Relaxed structures from a DFT study of interstitial Pd in Sc2O3 (Ia-3)

They can include metastable forms and reference structures, such as a clean host or a free molecule. Learned potentials proposed many of the starting structures, and made any amorphous part.

A periodic cell (O48PdSc32, charge +2, net moment 2 μB), relaxed in DD-RSH-CAM:
81
Lattice="0 0 -9.8336 0 9.8336 0 9.8336 0 0" pbc="T T T"
O 3.546 1.284 -8.902
O 6.29 3.599 -8.917
O 1.425 6.206 -8.899
O 8.444 8.531 -8.866
O 8.902 1.409 -8.546
O 0.961 3.533 -8.546
O 3.637 3.974 -8.463
O 5.901 6.309 -8.544
O 3.968 8.436 -8.543
O 1.321 8.904 -8.477
O 6.224 0.953 -8.449
O 8.547 5.886 -8.441
Sc 4.892 2.436 -7.742
Sc 0.191 7.38 -7.749
Sc 2.812 0.021 -7.385
Sc 7.752 0.175 -7.37
Sc 7.018 4.73 -7.394
Sc 2.124 4.883 -7.379
Pd 7.385 7.369 -7.382
Sc 0.043 2.468 -7.022
Sc 4.745 7.358 -7.015
O 1.298 0.93 -6.301
O 8.546 3.951 -6.315
O 3.615 5.834 -6.286
O 6.222 8.852 -6.323
O 3.975 1.372 -6.218
O 5.867 3.496 -6.218
O 0.968 6.303 -6.221
O 8.867 8.429 -6.22
O 1.39 3.62 -5.861
O 6.325 6.207 -5.898
O 3.511 8.533 -5.864
O 8.479 1.306 -5.847
Sc 0.026 0.007 -4.899
Sc 4.902 0.01 -4.911
Sc 2.465 2.103 -4.918
Sc 7.387 2.797 -4.896
Sc 0.003 4.917 -4.929
Sc 4.914 4.887 -4.907
Sc 2.451 7.009 -4.889
Sc 7.373 7.736 -4.743
O 6.303 1.283 -3.987
O 3.548 3.615 -3.982
O 8.452 6.208 -3.964
O 1.387 8.533 -3.973
O 0.95 1.371 -3.628
O 8.905 3.53 -3.633
O 3.989 6.288 -3.635
O 5.85 8.464 -3.612
O 3.631 0.935 -3.546
O 6.221 3.96 -3.546
O 1.3 5.848 -3.543
O 8.548 8.886 -3.509
Sc 4.921 2.45 -2.815
Sc 0.037 7.366 -2.81
Sc 2.118 0 -2.462
Sc 2.818 4.905 -2.467
Sc 7.745 4.876 -2.481
Sc 7.024 0.028 -2.449
Sc 0.015 2.455 -2.115
Sc 4.899 7.372 -2.121
O 8.548 0.945 -1.385
O 1.305 3.97 -1.384
O 6.221 5.852 -1.421
O 3.636 8.89 -1.387
O 5.864 1.375 -1.297
O 3.986 3.533 -1.303
O 8.919 6.274 -1.318
O 0.946 8.451 -1.296
O 3.548 6.206 -0.957
O 6.317 8.53 -0.967
O 1.387 1.29 -0.948
O 8.467 3.622 -0.943
Sc 7.396 7.002 -0.188
Sc 0.022 0.018 -0.023
Sc 7.382 2.108 -0.034
Sc 2.47 2.802 -0.013
Sc 0.034 4.894 -0.019
Sc 4.909 4.898 -0.031
Sc 2.484 7.73 -0.041
Sc 4.932 9.822 -0.001

A periodic cell (O48PdSc32, charge +1, net moment 1 μB), relaxed in DD-RSH-CAM:
81
Lattice="0 0 -9.8336 0 9.8336 0 9.8336 0 0" pbc="T T T"
Sc 9.812 0.018 -9.832
Sc 2.428 2.823 -9.827
O 1.298 6.271 -8.957
O 3.54 1.31 -8.917
O 6.284 3.609 -8.9
O 8.418 8.557 -8.902
O 3.949 8.475 -8.557
O 6.224 0.908 -8.5
O 8.885 1.404 -8.54
O 0.902 3.595 -8.542
O 8.503 5.872 -8.461
O 5.838 6.302 -8.548
O 1.267 8.913 -8.457
O 3.587 3.993 -8.411
Sc 4.975 2.361 -7.823
Sc 9.771 7.426 -7.751
Sc 1.966 5.079 -7.487
Sc 2.8 0.001 -7.376
Sc 7.717 0.013 -7.38
Sc 7.003 4.923 -7.397
Sc 4.893 7.423 -7.06
Sc 9.815 2.473 -7.028
O 3.562 6.044 -6.391
O 1.275 0.94 -6.273
O 4.019 1.291 -6.251
O 8.514 3.976 -6.303
O 6.209 8.913 -6.301
O 5.814 3.562 -6.201
O 0.875 6.326 -6.241
O 8.867 8.474 -6.22
Pd 3.573 3.699 -6.113
O 8.431 1.308 -5.862
O 6.313 6.246 -5.868
O 1.379 3.633 -5.847
O 3.508 8.578 -5.848
Sc 7.367 2.805 -4.913
Sc 9.805 4.933 -4.913
Sc 2.432 7.057 -4.949
Sc 7.372 7.762 -4.92
Sc 4.909 9.82 -4.927
Sc 9.786 9.818 -4.917
Sc 2.36 1.944 -4.821
Sc 5.098 5.12 -4.752
O 6.275 1.31 -3.967
O 8.422 6.218 -3.979
O 1.351 8.548 -3.978
O 3.496 3.597 -3.937
O 0.876 1.345 -3.587
O 8.875 3.538 -3.626
O 1.274 5.871 -3.551
O 3.954 6.328 -3.617
O 5.851 8.436 -3.622
O 3.585 0.919 -3.521
O 6.208 3.996 -3.51
O 8.516 8.897 -3.538
Sc 4.889 2.453 -2.802
Sc 9.813 7.38 -2.818
Sc 7.003 0.006 -2.464
Sc 2.767 4.927 -2.45
Sc 7.727 4.931 -2.445
Sc 2.065 9.812 -2.43
Sc 9.806 2.467 -2.097
Sc 4.895 7.397 -2.088
O 8.517 0.95 -1.386
O 1.265 3.986 -1.385
O 6.182 5.865 -1.391
O 3.593 8.893 -1.386
O 5.837 1.39 -1.303
O 3.943 3.544 -1.279
O 8.857 6.314 -1.304
O 0.911 8.463 -1.299
O 8.426 3.63 -0.953
O 6.272 8.546 -0.953
O 1.36 1.309 -0.93
O 3.504 6.219 -0.934
Sc 7.373 2.105 -0.024
Sc 4.893 4.931 -0.003
Sc 9.776 4.931 -0.029
Sc 7.342 7.035 -0.007
Sc 2.429 7.757 -0.013
Sc 4.896 9.829 -0.034

A periodic cell (O48PdSc32), relaxed in DD-RSH-CAM:
81
Lattice="0 0 -9.8336 0 9.8336 0 9.8336 0 0" pbc="T T T"
Sc 4.933 9.817 -9.818
O 6.246 3.553 -8.957
O 3.535 1.288 -8.901
O 1.412 6.228 -8.923
O 8.524 8.528 -8.946
O 0.946 3.535 -8.559
O 8.501 5.707 -8.603
O 8.89 1.385 -8.545
O 3.61 3.958 -8.459
O 5.802 6.225 -8.529
O 3.996 8.449 -8.532
O 1.363 8.956 -8.504
O 6.217 0.919 -8.45
Sc 0.195 7.461 -7.806
Sc 4.885 2.42 -7.75
Sc 6.941 4.723 -7.461
Sc 2.829 0.016 -7.368
Sc 7.755 0.007 -7.359
Sc 2.106 4.914 -7.386
Sc 9.829 2.47 -7.034
Sc 4.907 7.359 -6.994
Pd 7.892 6.858 -6.859
O 1.303 0.972 -6.307
O 8.503 3.949 -6.325
O 3.592 5.854 -6.302
O 3.961 1.392 -6.213
O 5.825 3.503 -6.228
O 0.966 6.325 -6.245
O 9.04 8.602 -6.245
O 6.22 8.945 -6.225
O 8.447 1.323 -5.854
O 1.354 3.648 -5.87
O 3.529 8.545 -5.86
O 6.148 6.244 -5.711
Sc 9.785 4.963 -4.963
Sc 0.009 0.042 -4.914
Sc 4.896 0.031 -4.91
Sc 2.439 2.131 -4.922
Sc 7.362 2.81 -4.915
Sc 4.873 4.914 -4.907
Sc 2.446 7.033 -4.919
Sc 7.289 7.805 -4.723
O 6.291 1.304 -3.958
O 3.501 3.627 -3.968
O 1.381 8.559 -3.97
O 8.424 6.244 -3.949
O 0.948 1.414 -3.627
O 8.88 3.56 -3.649
O 1.267 5.87 -3.561
O 3.944 6.307 -3.612
O 5.794 8.505 -3.554
O 3.61 0.964 -3.534
O 6.19 3.97 -3.535
O 8.52 8.923 -3.503
Sc 4.902 2.468 -2.809
Sc 0 7.386 -2.81
Sc 2.107 0.014 -2.469
Sc 2.784 4.921 -2.477
Sc 7.716 4.918 -2.47
Sc 6.999 0.031 -2.418
Sc 9.827 2.477 -2.131
Sc 4.9 7.368 -2.087
O 8.537 0.954 -1.392
O 1.288 3.968 -1.414
O 6.204 5.859 -1.387
O 3.627 8.9 -1.382
O 5.848 1.382 -1.288
O 3.951 3.534 -1.305
O 8.894 6.301 -1.324
O 0.957 8.458 -1.305
O 1.381 1.305 -0.964
O 8.442 3.612 -0.972
O 3.523 6.212 -0.955
O 6.3 8.531 -0.92
Sc 0.006 0.018 -0.032
Sc 7.381 2.086 -0.015
Sc 2.447 2.808 -0.014
Sc 0 4.906 -0.042
Sc 4.885 4.909 -0.019
Sc 7.39 6.993 -0.009
Sc 2.496 7.75 -0.032

A periodic cell (O48PdSc32, charge +2), relaxed in DD-RSH-CAM:
81
Lattice="0 0 -9.8336 0 9.8336 0 9.8336 0 0" pbc="T T T"
Sc 2.471 2.816 -9.83
Sc 4.929 9.826 -9.827
O 8.57 8.63 -9.054
O 3.548 1.296 -8.893
O 6.3 3.635 -8.871
O 1.407 6.216 -8.908
O 8.905 1.446 -8.567
O 0.943 3.549 -8.538
O 3.978 8.43 -8.523
O 1.356 8.931 -8.492
O 6.227 0.961 -8.449
O 3.637 3.992 -8.443
O 8.506 6.021 -8.358
O 5.963 6.381 -8.426
Sc 0.191 7.424 -7.79
Sc 4.893 2.444 -7.729
Sc 7.779 0.153 -7.462
Sc 2.821 0.02 -7.381
Sc 2.095 4.895 -7.368
Pd 7.375 7.374 -7.374
Sc 6.969 4.761 -7.288
Sc 0.023 2.471 -7.019
Sc 4.725 7.324 -6.959
O 6.243 8.727 -6.39
O 1.279 0.922 -6.306
O 8.521 3.954 -6.299
O 3.56 5.817 -6.258
O 8.788 8.368 -6.323
O 3.973 1.365 -6.212
O 5.845 3.468 -6.182
O 0.938 6.318 -6.226
O 8.45 1.279 -5.879
O 1.369 3.618 -5.856
O 3.509 8.532 -5.841
O 6.179 6.119 -5.695
Sc 4.881 0.009 -4.893
Sc 9.831 0.01 -4.901
Sc 2.445 2.099 -4.919
Sc 7.367 2.776 -4.878
Sc 4.862 4.865 -4.86
Sc 9.821 4.922 -4.922
Sc 2.422 7.003 -4.879
Sc 7.307 7.659 -4.748
O 6.287 1.267 -3.983
O 1.353 8.535 -3.997
O 3.487 3.587 -3.919
O 8.441 6.195 -3.943
O 3.623 0.916 -3.557
O 0.923 1.361 -3.65
O 8.887 3.529 -3.627
O 3.944 6.285 -3.593
O 5.829 8.46 -3.617
O 6.196 3.928 -3.496
O 1.276 5.85 -3.534
O 8.521 8.869 -3.544
Sc 4.899 2.445 -2.789
Sc 0.021 7.375 -2.81
Sc 7.029 0.032 -2.455
Sc 7.721 4.882 -2.459
Sc 2.115 9.831 -2.475
Sc 2.8 4.917 -2.441
Sc 0.017 2.47 -2.127
Sc 4.895 7.373 -2.105
O 8.554 0.987 -1.419
O 1.292 3.999 -1.358
O 6.228 5.879 -1.371
O 3.639 8.898 -1.381
O 5.862 1.385 -1.288
O 3.993 3.554 -1.266
O 8.921 6.289 -1.299
O 0.972 8.462 -1.322
O 1.429 1.328 -0.997
O 6.309 8.552 -0.973
O 8.463 3.647 -0.932
O 3.563 6.212 -0.919
Sc 7.443 7.089 -0.168
Sc 0.053 0.049 -0.056
Sc 7.382 2.137 -0.037
Sc 0.034 4.906 -0.022
Sc 4.919 4.904 -0.013
Sc 2.494 7.744 -0.037

A periodic cell (O48PdSc32, charge +1, net moment 1 μB), relaxed in HSE06:
81
Lattice="0 0 -9.8336 0 9.8336 0 9.8336 0 0" pbc="T T T"
O 6.268 3.589 -8.964
O 1.416 6.236 -8.963
O 3.542 1.297 -8.925
O 8.506 8.543 -8.933
O 8.904 1.39 -8.574
O 0.95 3.544 -8.566
O 5.853 6.282 -8.56
O 3.997 8.454 -8.569
O 6.224 0.927 -8.468
O 3.635 3.979 -8.477
O 1.354 8.967 -8.531
O 8.552 5.841 -8.448
Sc 0.165 7.485 -7.87
Sc 4.898 2.43 -7.771
Sc 6.853 4.823 -7.467
Sc 2.842 0.015 -7.401
Sc 2.138 4.948 -7.404
Sc 7.743 9.827 -7.407
Sc 0.011 2.446 -7.068
Sc 4.916 7.379 -7.031
O 1.299 0.933 -6.335
O 8.515 3.935 -6.346
O 3.665 5.844 -6.332
Pd 8.624 6.104 -6.264
O 1.135 6.399 -6.269
O 6.225 8.92 -6.301
O 3.98 1.394 -6.237
O 5.833 3.512 -6.241
O 8.912 8.404 -6.242
O 8.454 1.276 -5.888
O 1.419 3.617 -5.887
O 3.553 8.562 -5.881
O 6.205 6.249 -5.809
Sc 0.013 0.003 -4.941
Sc 4.914 0.035 -4.939
Sc 2.48 2.088 -4.938
Sc 7.37 2.803 -4.943
Sc 4.9 4.924 -4.923
Sc 2.51 7.063 -4.937
Sc 7.278 7.822 -4.861
Sc 0.211 4.75 -4.734
O 6.314 1.299 -3.999
O 3.511 3.624 -3.981
O 8.474 6.199 -4.022
O 1.392 8.553 -3.998
O 0.944 1.397 -3.655
O 3.632 0.949 -3.556
O 8.909 3.505 -3.629
O 6.223 3.969 -3.551
O 3.999 6.306 -3.625
O 5.817 8.494 -3.612
O 1.33 5.873 -3.511
O 8.528 8.901 -3.544
Sc 4.923 2.462 -2.83
Sc 0.008 7.399 -2.833
Sc 2.117 0.008 -2.491
Sc 7.019 0.022 -2.461
Sc 2.847 4.921 -2.458
Sc 7.721 4.915 -2.467
Sc 0.013 2.446 -2.107
Sc 4.929 7.379 -2.114
O 8.548 0.949 -1.416
O 1.298 3.982 -1.418
O 6.222 5.862 -1.407
O 3.643 8.905 -1.422
O 5.866 1.389 -1.315
O 3.982 3.532 -1.314
O 8.896 6.311 -1.317
O 0.953 8.454 -1.328
O 1.401 1.302 -0.977
O 8.449 3.63 -0.957
O 3.552 6.219 -0.96
O 6.326 8.542 -0.945
Sc 0.013 0.028 -0.059
Sc 2.508 7.755 -0.062
Sc 4.934 -0.001 -0.022
Sc 7.383 2.097 -0.029
Sc 2.463 2.818 -0.021
Sc 0.016 4.912 -0.031
Sc 4.902 4.917 -0.047
Sc 7.389 7.027 -0.017

A periodic cell (O48PdSc32, charge +1, net moment 1 μB), relaxed in DD-RSH-CAM with forces of up to 0.12 eV/Å left:
81
Lattice="0 0 -9.8336 0 9.8336 0 9.8336 0 0" pbc="T T T"
O 6.263 3.587 -8.958
O 1.408 6.239 -8.959
O 3.544 1.297 -8.92
O 8.505 8.539 -8.935
O 8.902 1.386 -8.571
O 0.955 3.555 -8.56
O 5.855 6.275 -8.558
O 3.999 8.454 -8.568
O 6.227 0.929 -8.474
O 3.631 3.98 -8.483
O 8.547 5.848 -8.457
O 1.358 8.962 -8.533
Sc 0.165 7.492 -7.871
Sc 4.894 2.43 -7.771
Sc 6.861 4.819 -7.475
Sc 2.842 0.01 -7.403
Sc 2.141 4.951 -7.402
Sc 7.745 9.83 -7.407
Sc 0.015 2.447 -7.069
Sc 4.918 7.377 -7.031
O 1.305 0.934 -6.329
O 8.518 3.938 -6.335
O 3.661 5.849 -6.324
Pd 8.609 6.118 -6.263
O 1.127 6.391 -6.273
O 6.23 8.918 -6.296
O 3.976 1.387 -6.24
O 5.837 3.518 -6.248
O 8.908 8.412 -6.246
O 8.463 1.283 -5.891
O 1.415 3.614 -5.885
O 3.559 8.555 -5.885
O 6.204 6.252 -5.809
Sc 0.014 0.002 -4.943
Sc 4.913 0.034 -4.94
Sc 2.479 2.089 -4.939
Sc 7.37 2.802 -4.945
Sc 4.902 4.923 -4.924
Sc 2.506 7.061 -4.936
Sc 7.272 7.826 -4.854
Sc 0.204 4.755 -4.74
O 6.304 1.305 -3.996
O 3.519 3.621 -3.981
O 8.475 6.203 -4.018
O 1.384 8.55 -3.992
O 0.949 1.387 -3.651
O 3.629 0.952 -3.562
O 8.913 3.507 -3.626
O 6.226 3.964 -3.561
O 3.995 6.296 -3.624
O 5.823 8.503 -3.605
O 1.333 5.869 -3.517
O 8.524 8.902 -3.548
Sc 4.922 2.464 -2.83
Sc 0.006 7.395 -2.833
Sc 2.121 0.008 -2.489
Sc 7.019 0.03 -2.458
Sc 2.845 4.919 -2.457
Sc 7.72 4.909 -2.469
Sc 0.016 2.444 -2.108
Sc 4.928 7.377 -2.119
O 8.548 0.952 -1.406
O 1.303 3.975 -1.408
O 6.225 5.862 -1.406
O 3.642 8.899 -1.415
O 5.866 1.388 -1.316
O 3.98 3.536 -1.317
O 8.889 6.302 -1.325
O 0.953 8.464 -1.335
O 1.397 1.304 -0.974
O 8.457 3.624 -0.961
O 3.557 6.222 -0.963
O 6.319 8.539 -0.95
Sc 0.015 0.026 -0.054
Sc 2.503 7.754 -0.063
Sc 4.933 0.001 -0.022
Sc 7.383 2.099 -0.029
Sc 2.466 2.817 -0.018
Sc 0.014 4.915 -0.032
Sc 4.904 4.915 -0.05
Sc 7.389 7.023 -0.022

A periodic cell (O48PdSc32, charge +3, atomic moments summing to 1 μB), relaxed in r2SCAN with forces of up to 0.11 eV/Å left:
81
Lattice="0 0 -9.8336 0 9.8336 0 9.8336 0 0" pbc="T T T"
O 3.523 1.285 -8.91
O 6.286 3.626 -8.921
O 1.413 6.197 -8.909
O 8.446 8.58 -8.901
O 8.891 1.438 -8.571
O 0.938 3.523 -8.551
O 3.956 8.421 -8.56
O 3.633 4 -8.457
O 5.965 6.399 -8.513
O 1.313 8.931 -8.487
O 6.197 0.957 -8.445
O 8.517 5.987 -8.343
Sc 0.216 7.399 -7.75
Sc 4.873 2.448 -7.745
Sc 2.803 0.025 -7.393
Sc 7.739 0.192 -7.413
Sc 6.998 4.71 -7.358
Sc 2.1 4.879 -7.377
Pd 7.369 7.368 -7.386
Sc 0.032 2.455 -7.025
Sc 4.688 7.335 -7.019
O 6.221 8.749 -6.427
O 1.271 0.902 -6.311
O 8.541 3.947 -6.324
O 3.59 5.805 -6.281
O 8.774 8.339 -6.257
O 3.967 1.38 -6.218
O 5.847 3.465 -6.198
O 0.948 6.317 -6.208
O 1.382 3.618 -5.859
O 6.294 6.158 -5.869
O 3.491 8.54 -5.862
O 8.453 1.277 -5.85
Sc 0.008 0.014 -4.887
Sc 4.865 0.015 -4.902
Sc 2.443 2.099 -4.931
Sc 7.377 2.78 -4.891
Sc 4.883 4.863 -4.894
Sc 9.83 4.904 -4.92
Sc 2.44 7.005 -4.881
Sc 7.336 7.694 -4.721
O 6.288 1.269 -4.008
O 3.51 3.604 -3.972
O 8.427 6.186 -3.959
O 1.376 8.536 -3.99
O 3.62 0.916 -3.554
O 0.919 1.369 -3.644
O 8.893 3.513 -3.637
O 3.981 6.286 -3.631
O 5.812 8.458 -3.635
O 6.199 3.949 -3.522
O 1.281 5.839 -3.531
O 8.537 8.876 -3.516
Sc 4.904 2.442 -2.812
Sc 0.027 7.362 -2.811
Sc 7.013 0.035 -2.468
Sc 2.801 4.91 -2.465
Sc 7.725 4.869 -2.469
Sc 2.104 9.826 -2.468
Sc 0 2.46 -2.122
Sc 4.88 7.375 -2.123
O 8.539 0.954 -1.415
O 1.285 3.986 -1.382
O 6.203 5.86 -1.419
O 3.625 8.898 -1.404
O 5.845 1.389 -1.299
O 3.987 3.534 -1.291
O 8.925 6.28 -1.3
O 0.924 8.451 -1.302
O 1.396 1.299 -0.965
O 6.312 8.553 -0.977
O 8.448 3.635 -0.929
O 3.529 6.202 -0.946
Sc 7.401 7.045 -0.214
Sc 2.466 7.732 -0.053
Sc 0.023 0.043 -0.042
Sc 7.361 2.123 -0.046
Sc 2.462 2.804 -0.006
Sc 0.039 4.886 -0.034
Sc 4.896 4.89 -0.048
Sc 4.909 9.832 -0.014
